Calculated properties

Mg3CuO4 (Pm-3m), gallium substitutional on copper, 1 in 4; PBEsol; a-axis length 4.213 angstrom; average distance from the impurity site to the 6 nearest atoms 1.999 angstrom; relative change in volume per atom 1.075 %
ordered PbS0.75Se0.25 (R-3m), bromine substitutional on sulfur (site 2 of 2), 1 in 12; PBE; a-axis length 4.309 angstrom; c-axis lattice parameter 42.18 angstrom; average distance from the impurity site to the 6 nearest atoms 3.191 angstrom; relative change in volume per atom 1.595 %
GeSi9 (Cm), Ga substituting for Si (site 8 of 9), 1 in 27; r2SCAN; a-axis length 12.85 angstrom; unit cell dimension b 3.861 angstrom; c-axis lattice parameter 9.472 angstrom; average distance from the impurity site to the 4 nearest atoms 2.392 angstrom; relative change in volume per atom 0.438 %
ferroelectric LiNbO3 (R3c); PBE; a-axis length 5.183 angstrom; c-axis lattice parameter 14.00 angstrom; crystal density 4.524 g/cm3; mean NN distance 1.923 angstrom; mean separation ⟨d⟩ between lithium and its 6 closest neighbors 2.171 angstrom; vs expt.: a = 5.148, c = 13.848 Å (powder XRD), density 4.64 g/cm³ (trigonal 3m, single crystal)
MnPdNi6 (P4/mmm), Zn substituting for Ni (next to 4 Mn and 8 Ni), 8.33% Zn; PBEsol; a-axis length 3.574 angstrom; c-axis lattice parameter 7.074 angstrom; average distance from the impurity site to the 12 nearest atoms 2.504 angstrom; relative change in volume per atom 1.169 %
MgO (I4/mmm), under -1.2% of biaxial strain in the (001) plane; PBE; a-axis length 2.967 angstrom; c-axis lattice parameter 4.282 angstrom
BP (boron phosphide), germanium substitutional on boron in a sheet, 1 in 16; PBE; a-axis length 3.228 angstrom; distance between the outermost atomic planes 1.558 angstrom; average distance from the impurity site to the 3 nearest atoms 2.334 angstrom; per-atom area change ΔA/A0 0.779 %
RuCoAl4 (R-3m); PBE; a-axis length 4.079 angstrom; c-axis lattice parameter 20.01 angstrom; crystal density 4.628 g/cm3; mean NN distance 2.466 angstrom; shortest nearest-neighbor distance 2.439 angstrom